Calculated properties

Crystal & Symmetry & Case & Functional & Calculated band gap [eV] & experiment \\
\hline
Sn$_3$MgO$_4$ & I4mm & - & HSE06@PBE & 1.94 & - \\
tetragonal AgI & P4/nmm & sheet, 2 layers & DFT (LDA) & 1.44 & bulk AgI (P63mc): band gap = 2.8 eV \\
(110) B2 YAg surface & - & film thickness 15.2 Å & DFT-r2SCAN & 0.00 & bulk YAg (B2 (CsCl type), Pm-3m): band gap = 0 eV (a metal, no gap) \\
Cd2SSe & Pmn21 & - & HSE06@PBE & 1.52 & - \\
(0001) α-quartz SiO$_2$ surface & - & film thickness 5.5 Å & HSE06@PBE & 5.40 & bulk SiO2 (quartz, P3121): band gap = 9.0 eV (approximate) \\
AlB2N3 & Cc & (010) surface, 4.0 Å film & HSE06@PBE & 3.91 & - \\
ScSbSe$_2$Te & R3m & sheet, 2-layer slab & DFT (LDA) & 0.00 & - \\
SnCdGe$_2$Te$_2$ & R3m & sheet, 2-layer slab & DFT (LDA) & 0.00 & - \\
(110) InP surface & - & film thickness 10.5 Å & HSE06@PBE & 1.66 & bulk InP (sphalerite, F-43m): band gap = 1.35 eV (at Γ) \\
K4PtPd & R-3m & (11-20) surface, 8.0 Å film & HSE06@PBE & 1.06 & - \\
rhombohedral Sb$_2$Se$_3$ & R$\bar{3}$m & sheet, 1-layer & PBE+D3(BJ) & 0.59 & bulk Sb2Se3 (phase not stated): band gap = 1.2 eV (direct, approximate value) \\
(010) BaNCSCl surface & P2$_1$/m & film thickness 9.1 Å & HSE06@PBE & 5.20 & - \\